First-principles data

cubic boron phosphide, +2.25% biaxial strain in the (001) plane by DFT-PBEsol (remark: without LO-TO splitting) -> highest optical phonon frequency at Γ 800 cm^-1 [observed: unstrained BP (zinc blende, F-43m): highest zone-centre phonon 794 cm⁻¹ (300 K, Raman scattering)]
Rb2AgSbBr6 in Fm-3m, on the lattice of K2AgSbBr6 by LAK -> conduction-band effective mass 0.29 m₀
HfCu3O4 in P2/m, no. 10, at 1.5 GPa by DFT-PBEsol -> net magnetic moment μ 0.1 μB/atom
Ti2N2O in Cmc2_1, no. 36 by DFT-PBEsol (remark: without LO-TO splitting) -> highest optical phonon frequency at Γ 870 cm^-1